B3PW91 gives SrCl2 (P42/mnm) a theoretical band gap of 7.05 eV. In experiments on SrCl2 (Fm-3m), the band gap is 7.5 eV (Cl K and L2).
PET-OMat-S (machine-learned potential) predicts that Mo5Ir (Cmmm) has a shear modulus (Hill average) of 86.10 GPa, a Young's modulus (Hill average) of 231.7 GPa, a Poisson's ratio (Hill average) of 0.346, a longitudinal speed of sound in a polycrystal of 5.544 km/s, a transverse speed of sound in a polycrystal of 2.692 km/s and an elastic Debye temperature of 360.0 K.
GGA-PBEsol gives NaScSeTe (R3m) a shear modulus (Hill average) of 25.20 GPa, a Young's modulus (Hill average) of 62.62 GPa, an elastic constant C11 of 85.43 GPa, an elastic constant C12 of 22.65 GPa and an elastic constant C13 of 23.22 GPa.
r²SCAN gives Cd2ZnSe3 (P3m1) a theoretical band gap of 1.12 eV. Experimentally, Cd2ZnSe3 (alloy, P63mc) has a band gap of 1.99 eV (295 K, photoluminescence).
PET-OMAD-S (machine-learned potential) gives Ta2Co (I4/mcm) (ε_biax = +2% in the (110) plane, all other strains zero) an energy relative to the unstrained cell of 15.87 meV/atom and a mean in-plane stress, positive in tension of 8.175 GPa.
HSE predicts that InAlAsSb (Pmm2) (-2.4% biaxial strain in the (100) plane) has a theoretical smallest direct gap of 1.040 eV.
PET-MAD-S 1.6 (machine-learned potential) predicts that ordered Rb0.5K1.5Po (P-4m2) has a transverse speed of sound in a polycrystal of 1.380 km/s and an elastic Debye temperature of 124.3 K.
rVV10 predicts that IBrCl2 (P-1) (remark: without LO-TO splitting) has a highest zone-center phonon frequency of 280 cm⁻¹.
optPBE-vdW gives TiNb3Mo2C3 (P3m1) a formation energy of -0.46 eV per atom.
PET-MAD-S 1.6 (machine-learned potential) gives MgScTi (P3m1) an elastic constant C44 of 20.29 GPa, a Poisson's ratio (Hill average) of 0.335, a longitudinal speed of sound in a polycrystal of 5.171 km/s, a transverse speed of sound in a polycrystal of 2.578 km/s and an elastic Debye temperature of 309.9 K.
r²SCAN gives KGeSb (P63mc) a hole mass (harmonic mean over directions) of 0.292 m_e.
HSE gives Ba2ZrTiSe6 (Fm-3m) (remark: doubtful: it includes the strain energy of another functional's geometry) a formation energy of -1.70 eV per atom.
PET-MAD-S 1.6 (machine-learned potential) gives BaInBi (P3m1) a bulk modulus of 32 GPa.
PBEsol+D3(BJ) predicts that InTe (C2/m) (remark: doubtful: the gap is so narrow that the bands may be crossed or inverted) has a theoretical band gap of 0.11 eV. Measurements on InTe (I4/mcm) find a band gap of 0.22 eV (polycrystal, optical absorption).
GGA-PBEsol gives NbZrCu2 (P4mm) a volume of 15.8 Å³ per atom.
optPBE-vdW predicts that MnSn4 (Fmmm) has a volume of 25.7 Å³ per atom.
PBEsol+DMFT predicts that B2 RhAl (Pm-3m) has a theoretical band gap of 0.00 eV.
optB88-vdW gives PbSe2 (I4/mcm) (remark: without LO-TO splitting) a highest zone-center phonon frequency of 246 cm⁻¹.
HSEsol+SOC predicts that HfZrCSe (R3m) (in the unit cell of HfZrCS) has a theoretical band gap of 0.00 eV.
HSE gives Sc2RhNi (P4/mmm) an elastic Debye temperature of 378.6 K.
MACE-MPA-0 (machine-learned potential) predicts that Sr2ScTaO6 (P4/mmm) has a lowest optical phonon at the zone centre (negative if imaginary) of -136.9 cm⁻¹.
GGA-PBEsol gives ZrRhPtPd (Pmmm) a Poisson's ratio (Hill average) of 0.293, a longitudinal speed of sound in a polycrystal of 5.309 km/s, a transverse speed of sound in a polycrystal of 2.875 km/s and an elastic Debye temperature of 383.5 K.
GGA-PBEsol gives HfScAg8 (P4/m) a density of states within about 0.2 eV of the Fermi level of 0.231 states/eV per atom, a shear modulus (Hill average) of 46.29 GPa, a Young's modulus (Hill average) of 123.5 GPa, an elastic constant C11 of 162.3 GPa, an elastic constant C12 of 94.16 GPa and an elastic constant C13 of 111.8 GPa.
GGA-PBEsol gives TiCo3Al2 (P4/mmm) a formation energy of -0.57 eV per atom.